Simulation summary

| Crystal | Symmetry | System | Functional | Remark | Result | lab value |
|---|---|---|---|---|---|---|
| chalcopyrite MgSnAs2 | - | Sm substituting for Mg, optimal growth conditions for forming the defect | r2SCAN+rVV10 with HSE06 band edges | - | formation energy at the VBM for charge state +1 1.05 eV; formation energy at the VBM for charge state 0 2.33 eV; formation energy at the VBM for charge state -1 4.33 eV | - |
| orthorhombic molybdenum nickel boride(011) | - | terminated by half a layer of Ni over MoB | r2SCAN | - | E_vac − EF 4.6 eV | - |
| Cu2MgSnTe4 | No. 121 | Zn substituting for Cu, optimal growth conditions for forming the defect | r2SCAN+rVV10 with HSE06 band edges | - | formation energy (EF = Eg/2) 0.39 eV | - |
| MgB9N | R-3m | self-trapped electron | r2SCAN | no self-trapped carrier was found | trapping energy E_trap 0.00 eV | - |
| Sr2LaSbO6(10-1) | No. 14 | terminated by O over O and O, from the bulk band edges | r2SCAN | - | E_vac − E_CBM 1.1 eV | - |
| tin disulfide(0001) | No. 166 | terminated by S over Sn | r2SCAN+rVV10 | - | outward relaxation of surface S atoms relative to the slab center 0.00 Å | - |
| C9H4MnN2O4(10-3) | No. 14 | terminated by O (out of C3ONH) over H (out of COH2), C (out of MnC2ON), CH (out of C2OH), CO (out of C2OH), MnCON (out of MnC2ON), COH (out of COH2), C3ONH, 2 C, C3NH (out of C3ONH) and COH2 | r2SCAN+rVV10 | - | γ_surf 0.3 J/m² | - |
| zinc sulphide | No. 216 | interstitial Si (Si_i) diffusion, zinc-blende, neutral | HSE06 | At the highest saddle the closed shell isn't the lowest electronic state | 3D migration barrier 0.73 eV | - |
| strontium peroxide(201) | No. 62 | terminated by O over Sr, from the bulk band edges | HSE06 | - | E_vac − E_CBM 0.4 eV | - |
| W0.85Zr0.15S2 | R3m | random alloy | r2SCAN+rVV10 | - | V/N 19 Å³ per atom | - |
| Dy2ZnS4 | No. 62 | Mg substituting for Dy, 4a position with (x, y, z) = (0, 0, 0) | r2SCAN with HSE06 band edges | - | N_unpaired (excluding 4f, q = +3) 0.00; N_unpaired (excluding 4f, q = 0) 1; N_unpaired (excluding 4f, q = -1) 0.00 | - |
| MnCu3 | No. 221 | In as a dilute alloying solute | r2SCAN | it replaces Mn | dissolution enthalpy under solute-saturated conditions 0.04 eV; solute relaxation volume 5.7 Å³ per solute atom | - |
| BaMg2Sb2 | P-3m1 | O on Sb's site, in the growth that favours it most | r2SCAN+rVV10 with HSE06 band edges | - | formation energy (EF = Eg/2) 2.66 eV | - |
| C6H4Ag2N2O5 | P21/c | N vacancy, site 4e at 0.26 0.2 0.68, in equilibrium with the phases into which the crystal would decompose | r2SCAN+rVV10 with HSE06 band edges | further charges may be stable | formation energy (EF = Eg/2) 0.87 eV | - |
| tetragonal BTO | - | Cu substituting for Ba, optimal growth conditions for forming the defect | r2SCAN with HSE06 band edges | By its imaginary polar vibration the perfect crystal would distort at 0 K, and these numbers are for the undistorted form | formation energy at the VBM for charge state +1 -0.26 eV; formation energy at the VBM for charge state 0 1.11 eV; formation energy at the VBM for charge state -1 3.72 eV | - |
| Y5Si4 | No. 62 | neutral vacancy on the Si sublattice, lattice site 8d, (x, y, z) = (0.14, 0.04, 0.97), μ_Si at the Si-rich limit | r2SCAN | - | ΔEf without atomic relaxation 2.68 eV; change in total magnetic moment -2.2 μB | - |
| GdTa7O19 | No. 188 | neutral vacancy on the Ta sublattice, Wyckoff position 12l (0.03, 0.33, 0.16), in the Ta-rich limit | r2SCAN | - | ΔEf without atomic relaxation 20.51 eV; change in total magnetic moment -1 μB | - |
| V2O5 | C2/m | (001) surface, ending in O over V | r2SCAN+rVV10 | - | theoretical energy gap at the surface 1.91 eV | - |
| Ruddlesden–Popper Nd2Ti2O5S2 | - | Zr substituting for Nd, optimal growth conditions for forming the defect | r2SCAN with HSE06 band edges | further charges may be stable | formation energy at the VBM for charge state +1 -1.32 eV | - |
| orthorhombic antimony triselenide | No. 62 | Te substituting for Sb, on the 4c site with fractional coordinates (0.03, 0.25, 0.17) | r2SCAN+rVV10 with HSE06 band edges | further charges may be stable | zero-phonon transition energy for hole capture by the q = -1 defect 0.71 eV; structural relaxation energy after a defect of charge -1 captures a hole 0.29 eV; mean phonon energy Eph for capture of a hole by the -1 charge state 11 meV; Huang–Rhys factor S (lower bound, hole capture, q = -1) 26.4; classical barrier for nonradiative hole capture in charge state -1 0.15 eV; luminescence band maximum for radiative capture of a hole by the defect with charge -1 0.42 eV | - |
| LaMg3Rh(010) | No. 11 | terminated by 2 Mg over LaMgRh and, on the other side, terminated by LaMgRh over 2 Mg | r2SCAN | - | mean surface excess energy per unit area 0.89 J/m²; average isotropic surface stress (positive = tensile) 0.5 N/m | - |
| Mg4PdAu3(0001) | No. 166 | terminated by Au over Mg, Au and Mg | r2SCAN | - | E_vac − EF 4.2 eV | - |
| Ag2InGaS4 | I-4 | Cr on Ga's site | r2SCAN with HSE06 band edges | further charges may be stable | ε(+1/0) − Ev 0.81 eV; Ec − ε(+1/0) 1.02 eV; ε(0/−1) − Ev 1.72 eV; Ec − ε(0/−1) 0.11 eV | - |
| InAlP2 | P-4m2 | Mg on In's site | r2SCAN with HSE06 band edges | - | ε(0/−1) − Ev 0.07 eV; Ec − ε(0/−1) 2.20 eV | - |
| Zr5C4(10-14) | No. 166 | terminated by Zr (out of ZrC) over C (out of ZrC), Zr (out of ZrC), C (out of ZrC) and Zr | r2SCAN | - | γ_surf 2.2 J/m² | - |
| cubic barium zirconate(210) | - | terminated by half a layer of BaO over ZrO2 | r2SCAN | - | γ_surf 1.4 J/m² | - |
| rhombohedral LAO | No. 167 | - | r2SCAN | - | V/N 11 Å³ per atom | volume = 10.85 Å³/atom (diffraction) |
| silver thioarsenate | No. 31 | Cl substituting for S, Wyckoff site 4b, x = 0.23, y = 0.66, z = 0.58, growth conditions minimizing the defect formation energy | r2SCAN with HSE06 band edges | - | formation energy (EF = Eg/2) 0.93 eV | - |
| hafnium silicate | No. 141 | defect pair of Al substituting for Si and Y substituting for Hf | r2SCAN | - | ε(−1/−2) − Ev 0.53 eV | - |
| rhombohedral antimony triiodide(10-11) | - | terminated by I over I and Sb | r2SCAN+rVV10 | - | azimuthally averaged tensile surface stress 0.0 N/m | - |
| Ag6Mo10O33 | No. 2 | vacancy on the O sublattice, 2i site at (0.11, 0.67, 0.02) | r2SCAN with HSE06 band edges | further charges may be stable | unpaired-spin count for q = +2 0.00; unpaired-spin count for q = +1 1; unpaired-spin count for q = 0 0.00 | - |
| 4H-aluminum nitride | No. 186 | Mg substituting for Al, 2a position with (x, y, z) = (0, 0, 0) | r2SCAN with HSE06 band edges | further charges may be stable | ε(0/−1) − Ev 1.17 eV; Ec − ε(0/−1) 4.14 eV | AlN (wurtzite, P63mc): defect level above the valence band = 510 meV (for Mg, acceptor activation energy) |